Formula & Symmetry & Functional & Result & measured \\
\hline
BaPtP2 & P2/m & MACE-MPA-0 (machine-learned potential) & shear modulus (Hill average) 30.49 GPa; Young's modulus (Hill average) 80.36 GPa; Poisson's ratio (Hill average) 0.318; longitudinal speed of sound in a polycrystal 4.058 km/s; transverse speed of sound in a polycrystal 2.097 km/s; elastic Debye temperature 243.6 K & - \\
Ba$_{2}$CuAgN & P4/mmm & SevenNet-0 (machine-learned potential) & shear modulus (Hill average) 17.90 GPa; Young's modulus (Hill average) 47.34 GPa; elastic constant C11 68.48 GPa; elastic constant C12 26.18 GPa; elastic constant C13 29.78 GPa; elastic constant C33 97.54 GPa & - \\
Mo$_{2}$Ru$_{4}$AgAl & R-3m & MACE-MPA-0 (machine-learned potential) & shear modulus (Hill average) 66.20 GPa; Young's modulus (Hill average) 183.1 GPa; elastic constant C11 394.1 GPa; elastic constant C12 224.8 GPa; elastic constant C13 183.5 GPa; elastic constant C33 379.1 GPa & - \\
alpha-quartz SiO2 & P3221 & PET-OMAD-S (machine-learned potential) & shear modulus (Hill average) 40.87 GPa; Young's modulus (Hill average) 87.55 GPa; elastic constant C11 79.69 GPa; elastic constant C12 6.73 GPa; elastic constant C13 10.69 GPa; elastic constant C33 91.72 GPa & shear modulus = 45.6 GPa (quartz), Young's modulus = 76 GPa (quartz, single crystal, whisker, tensile along whisker axis), C11 = 86.8 GPa (296 K, ultrasonic pulse-echo), C12 = 7.04 GPa (α-quartz, single crystal, constant electric field), C13 = 11.91 GPa (quartz, single crystal, constant electric field), C33 = 107 GPa (quartz, single crystal) \\
Li$_{4}$BaN$_{2}$ & I4$_{1}$/amd & PET-OMAD-S (machine-learned potential) & shear modulus (Hill average) 23.09 GPa; Young's modulus (Hill average) 60.25 GPa; elastic constant C11 112.5 GPa; elastic constant C12 0.94 GPa; elastic constant C13 32.69 GPa; elastic constant C33 108.8 GPa & - \\
Rh$_{2}$Ni$_{2}$Mg$_{3}$In & Fmmm & MACE-MPA-0 (machine-learned potential) & shear modulus (Hill average) 49.80 GPa; Young's modulus (Hill average) 129.8 GPa; highest zone-centre vibration of the computed cell 301.0 cm⁻¹; energy of mixing from RhNiMg2 and RhNiIn2 in the P4/mmm structure -50.26 meV/atom; Poisson's ratio (Hill average) 0.303; longitudinal speed of sound in a polycrystal 5.016 km/s & - \\
Mg$_{2}$SnSiO$_{6}$ & R3 & r2SCAN & shear modulus (Hill average) 104.5 GPa; Young's modulus (Hill average) 262.4 GPa; highest zone-centre vibration of the computed cell 715.5 cm⁻¹; energy of mixing from MgSiO3 and MgSnO3 in the R-3 structure 36.81 meV/atom; Poisson's ratio (Hill average) 0.255; longitudinal speed of sound in a polycrystal 8.076 km/s & - \\
V$_{2}$Pt$_{3}$ & I4/mmm & MACE-MPA-0 (machine-learned potential) & shear modulus (Hill average) 88.91 GPa; Young's modulus (Hill average) 236.8 GPa; elastic constant C11 396.6 GPa; elastic constant C12 132.6 GPa; elastic constant C13 168.5 GPa; elastic constant C33 380.1 GPa & - \\
Ga$_{2}$AlP$_{2}$Bi & Imm2 & MACE-MPA-0 (machine-learned potential) & shear modulus (Hill average) 28.18 GPa; Young's modulus (Hill average) 73.69 GPa; Poisson's ratio (Hill average) 0.307; longitudinal speed of sound in a polycrystal 4.514 km/s; transverse speed of sound in a polycrystal 2.380 km/s; elastic Debye temperature 273.4 K & - \\
CuBSSe & I2$_{1}$2$_{1}$2$_{1}$ & PET-MAD-S 1.6 (machine-learned potential) & shear modulus (Hill average) 55.45 GPa; Young's modulus (Hill average) 140.3 GPa; Poisson's ratio (Hill average) 0.265; longitudinal speed of sound in a polycrystal 5.895 km/s; transverse speed of sound in a polycrystal 3.332 km/s; elastic Debye temperature 443.4 K & - \\
In2BP3 & I-4m2 & rev-vdW-DF2 & shear modulus (Hill average) 37.11 GPa; Young's modulus (Hill average) 96.08 GPa; elastic constant C11 130.3 GPa; elastic constant C12 34.40 GPa; elastic constant C13 58.46 GPa & - \\
HfRuIrAl & F-43m & vdW-DF2 & shear modulus (Hill average) 94.01 GPa; Young's modulus (Hill average) 241.1 GPa; elastic constant C11 319.3 GPa; elastic constant C12 117.2 GPa; elastic constant C44 89.59 GPa; Poisson's ratio (Hill average) 0.282 & - \\
Rh$_{2}$PdSi$_{2}$ & P4/mbm & SevenNet-0 (machine-learned potential) & shear modulus (Hill average) 34.59 GPa; Young's modulus (Hill average) 98.29 GPa; elastic constant C11 249.6 GPa; elastic constant C12 209.0 GPa; elastic constant C13 172.1 GPa; elastic constant C33 256.9 GPa & - \\
Ca$_{3}$Te$_{2}$Se & Immm & SevenNet-l3i5 (machine-learned potential) & shear modulus (Hill average) 19.58 GPa; Young's modulus (Hill average) 50.19 GPa; Poisson's ratio (Hill average) 0.282; longitudinal speed of sound in a polycrystal 3.958 km/s; transverse speed of sound in a polycrystal 2.181 km/s; elastic Debye temperature 231.5 K & - \\
RbLuO2 & P63/mmc & PBEsol & shear modulus (Hill average) 54.16 GPa; Young's modulus (Hill average) 135.9 GPa; elastic constant C11 202.5 GPa; elastic constant C12 56.25 GPa; elastic constant C13 36.42 GPa & - \\
B6P2AsSb3 & P3m1 & PET-OMat-S (machine-learned potential) & shear modulus (Hill average) 97.75 GPa; Young's modulus (Hill average) 229.3 GPa; elastic constant C11 251.1 GPa; elastic constant C12 57.63 GPa; elastic constant C13 31.73 GPa; elastic constant C33 308.4 GPa & - \\